Simulation summary

- TiSSe in C2/m: r2SCAN+rVV10 theoretical band gap 0.0 eV
- HfZrN in Cmmm, -2.4% biaxial strain in the (100) plane: MACE-MPA-0 (machine-learned potential) energy relative to the unstrained cell 21.97 meV/atom, mean in-plane stress, positive in tension -9.711 GPa
- Zn₂SeTe in R3m, #160, +2.4% biaxial strain in the (0001) plane: Stillinger-Weber (force field) volume 26 Å³ per atom
- Ge₂HfTiO₆ in P4/mmm, #123: PBE theoretical smallest direct gap 1.684 eV
- Hg2MgSeTe2 in Imm2: PBEsol volume 32 Å³ per atom
- HfZrNb₂N₄ in Pmm2, #25, -2% biaxial strain in the (001) plane: r2SCAN density of states within about 0.2 eV of the Fermi level 0.409 states/eV per atom, energy relative to the unstrained cell 18.76 meV/atom, mean in-plane stress, positive in tension -13.59 GPa
- MgZn2SeTe2 in Imm2, -0.8% biaxial strain in the (001) plane: PBE+D3(BJ) theoretical band gap 1.5 eV
- HfZrTiN₃ in Imm2, #44, +0.75% uniaxial strain along [100]: PBEsol volume 11 Å³ per atom
- Mg3CdZn4O8 in Pm, +2.4% biaxial strain in the (001) plane: HSE06@PBE theoretical band gap 3.0 eV
- NbMnFe₄ in P6̄m2, #187: PBEsol spin polarisation near the Fermi level -0.35 %, largest spin moment on one atom 2.957 μB
- WS2 in P63/mmc, +2.4% biaxial strain in the (0001) plane, other dimensions held: HSE06@PBE theoretical band gap 1.3 eV [experiment: unstrained WS2 (2H, P63/mmc): band gap 1.35 eV]
- FeRu₃PtNi₃ in P4̄m2, #115: PET-OMat-S (machine-learned potential) shear modulus (Hill average) 110.8 GPa, Young's modulus (Hill average) 283.4 GPa, elastic constant C11 312.6 GPa, elastic constant C12 171.7 GPa, elastic constant C13 164.6 GPa, elastic constant C33 300.1 GPa
- BaSr₂Sn₃O₉ in P4/mmm, #123, +2.4% uniaxial strain along [110], other dimensions held: mBJ theoretical smallest direct gap 2.818 eV
- B₂Te₅ in I4/m, #87: LAK mean electron effective mass 0.45 electron masses
- GeSb₂Se₄, 2D sheet: SevenNet-0 (machine-learned potential) lowest optical phonon at the zone centre (negative if imaginary) 19.27 cm⁻¹
- bcc Fe in Im-3m: PBE lattice constant a 2.830 Å, density 8.186 g/cm³, mean distance to the nearest neighbour 2.451 Å [experiment: a = 2.86 Å (bcc, 298 K), density 7.86 g/cm³ (pure)]
- Sn₂Ge₂S₇Se in P3m1, #156: HSE06 theoretical smallest direct gap 1.215 eV
- Mg₂Zn₅O₇ in R3m, #160: LDA theoretical smallest direct gap 0.914 eV
- Pb₇S₅Te₂ in C2/m, #12: PET-OMat-S (machine-learned potential) shear modulus (Hill average) 23.17 GPa, Young's modulus (Hill average) 59.37 GPa, Poisson's ratio (Hill average) 0.281, longitudinal speed of sound in a polycrystal 3.178 km/s, transverse speed of sound in a polycrystal 1.753 km/s, elastic Debye temperature 188.5 K
- Ti₂N (dititanium nitride) in I4₁/amd, #141, on the lattice of Mo2N: PBEsol density of states within about 0.2 eV of the Fermi level 0.597 states/eV per atom
- NbTa₂CN₂ in P6̄m2, #187: revPBE density of states within about 0.2 eV of the Fermi level 0.390 states/eV per atom
- MnRhSi in Pnma: PBEsol density 7.790 g/cm³, mean distance to the nearest neighbour 2.407 Å, lattice constant a 5.845 Å, lattice constant b 3.778 Å, lattice constant c 7.178 Å, mean distance from the Rh site to its 4 nearest neighbours 2.360 Å
- ScGa₂Y₃N₆ in C2/m, #12: LDA theoretical band gap 0.8 eV
- GaVCSi in P3m1, #156: PET-OMat-S (machine-learned potential) formation energy 0.5 eV per atom
- TiNbN₂ in P4/mmm, #123, -2.4% biaxial strain in the (001) plane: WC density of states within about 0.2 eV of the Fermi level 0.439 states/eV per atom, mean Fermi velocity 7.883 10⁵ m/s, energy relative to the unstrained cell 28.24 meV/atom, mean in-plane stress, positive in tension -20.01 GPa
- HfGeSi in F222, #22: PBE volume 17 Å³ per atom
- BaZrTe₆ in Amm2, #38, +1.5% biaxial strain in the (001) plane: PBE+D3(BJ) longest distance from Zr to its first shell of neighbours 3.226 Å, strain normal to the (001) plane -0.874 %
- O3-NaRhO₂, +1.5% biaxial strain in the (0001) plane: PET-OMat-S (machine-learned potential) energy relative to the unstrained cell 4.295 meV/atom, mean in-plane stress, positive in tension 4.106 GPa
- HfSSe in P3m1: B3LYP theoretical band gap 1.9 eV
- ZrNCl in R-3m, -4.5% biaxial strain in the (0001) plane, other dimensions held: HSE06 theoretical band gap 2.7 eV [experiment: unstrained ZrNCl (R-3m): band gap 2.5 eV]
- Al8C3N4 in R-3m, at 2.5 GPa: PBEsol volume 11 Å³ per atom [experiment: Al8C3N4 (R-3m) at ambient pressure: volume 10.93 Å³/atom (diffraction)]
- NiS3 in Pmmm: PBE formation energy 0.2 eV per atom